{"compound": "orthorhombic Mo2C", "method": "GGA-PBEsol", "cell volume per atom [Å³/atom]": 12.2}
{"compound": "Fe3Pt2Mn3", "space_group": "R-3m", "system": "at 4.5 GPa", "method": "r²SCAN", "remark": "not the ground state", "calculated bandgap energy [eV]": 0.00}
{"compound": "Al3NiCoIrZr3", "space_group": "P-6", "system": "+3.6% biaxial strain in the (0001) plane, other dimensions held", "method": "r²SCAN", "remark": "doubtful", "energy relative to the unstrained structure [meV atom⁻¹]": 41.51}
{"compound": "CsHI2", "space_group": "I4/mcm", "system": "-1% uniaxial strain along [100]", "method": "r²SCAN", "hole effective mass m_h* harmonically averaged over directions [m_e]": 1.135, "energy relative to the unstrained structure [meV atom⁻¹]": 0.141, "axial stress under uniaxial loading (tensile positive) [GPa]": -0.106}
{"compound": "AlFe2Ti", "space_group": "P4/mmm", "system": "-2.25% biaxial strain in the (100) plane", "method": "vdW-DF2", "magnetic moment per atom [Bohr magnetons per atom]": 0.09, "expt.": "unstrained AlFe2Ti (phase not stated): saturation moment per atom = 0.0275 μB (4.2 K)"}
{"compound": "Ta2Te8ICl", "space_group": "C2", "method": "r2SCAN0", "calculated bandgap energy [eV]": 1.36}
{"compound": "Al6Cu3Ir", "space_group": "P3m1", "method": "PET-OMat-S (machine-learned potential)", "elastic stiffness constant C44 [GPa]": 57.03, "Hill-averaged Poisson ratio": 0.269, "longitudinal sound speed in the polycrystalline material [km s⁻¹]": 5.759, "transverse elastic wave velocity in the polycrystal [km s⁻¹]": 3.236, "Debye temperature from elastic wave velocities [K]": 432.5}
{"compound": "Ta4InSnC2", "space_group": "P-6m2", "method": "PET-OMAD-S (machine-learned potential)", "cell volume per atom [Å³/atom]": 15.3}
{"compound": "NiPd2RhFe4", "space_group": "P4/mmm", "method": "MACE-MPA-0 (machine-learned potential)", "bulk elastic modulus [GPa]": 167}
{"compound": "SnZn2As3", "space_group": "Cm", "system": "Imm2 order", "method": "r²SCAN", "cell volume per atom [Å³/atom]": 24.1}
{"compound": "Cd4ZnSeTe4", "space_group": "I-4m2", "method": "GGA-PBEsol", "Debye temperature from elastic wave velocities [K]": 174.3}
{"compound": "W3S2Se2Te2", "space_group": "P3m1", "system": "-3% biaxial strain in the (0001) plane, other dimensions held", "method": "r2SCAN+D3(BJ)", "energy relative to the unstrained structure [meV atom⁻¹]": 30.87, "mean biaxial stress (tension positive) [GPa]": -8.008}
{"compound": "CuSiAsS", "space_group": "R3m", "method": "GGA-PBEsol", "cell volume per atom [Å³/atom]": 18.8}
{"compound": "Al4Ag5", "space_group": "Immm", "system": "+2.4% biaxial strain in the (010) plane", "method": "GGA-PBEsol", "D(E) averaged from about 0.2 eV below to about 0.2 eV above E_F [states/eV per atom]": 0.347, "energy relative to the unstrained structure [meV atom⁻¹]": 3.811, "mean biaxial stress (tension positive) [GPa]": 1.886}
{"compound": "Ir3Sc4", "space_group": "R-3m", "system": "-1% uniaxial strain along [11-20]", "method": "PET-OMat-S (machine-learned potential)", "energy relative to the unstrained structure [meV atom⁻¹]": 0.621, "axial stress under uniaxial loading (tensile positive) [GPa]": -1.075}
{"compound": "Rh6CrLa", "space_group": "P4/mmm", "method": "GGA-PBEsol", "lowest q = 0 optical phonon frequency ν_opt (minus sign if imaginary) [cm^-1]": 75.74}
{"compound": "Zn2ZrHf5O2", "space_group": "Amm2", "system": "at 8 GPa", "method": "rev-vdW-DF2", "D(E) averaged from about 0.2 eV below to about 0.2 eV above E_F [states/eV per atom]": 0.632}
{"compound": "c-BN", "method": "GGA-PBEsol", "calculated minimum vertical band gap [eV]": 8.790, "expt.": "BN (hexagonal (layered), P63/mmc): smallest direct gap = 6.42 eV (film, 300 K, photocurrent excitation spectroscopy)"}
{"compound": "Sn4NiPd", "space_group": "P4/mmm", "method": "BLYP", "cell volume per atom [Å³/atom]": 24.1}
{"compound": "Ni2PdB", "space_group": "Cmcm", "method": "MACE-MPA-0 (machine-learned potential)", "formation enthalpy [eV/atom]": -0.24}
{"compound": "Y4Ac2O8IBr", "space_group": "I4/mmm", "system": "on the lattice of Ac2La4O8IBr", "method": "HSE", "calculated minimum vertical band gap [eV]": 3.626}
{"compound": "ZrGa12", "space_group": "Fm-3m", "method": "SevenNet-0 (machine-learned potential)", "formation enthalpy [eV/atom]": 0.22}
{"compound": "V6MoFe", "space_group": "Cmmm", "method": "MACE-MPA-0 (machine-learned potential)", "Hill shear modulus [GPa]": 67.00, "Young's modulus E in the Hill approximation [GPa]": 182.3, "ΔE relative to P4/mmm [meV atom⁻¹]": -9.51, "Hill-averaged Poisson ratio": 0.360, "longitudinal sound speed in the polycrystalline material [km s⁻¹]": 6.562, "transverse elastic wave velocity in the polycrystal [km s⁻¹]": 3.069}
{"compound": "TiSHCl", "space_group": "R3m", "system": "+0.8% biaxial strain in the (0001) plane", "method": "B1WC", "calculated minimum vertical band gap [eV]": 2.377}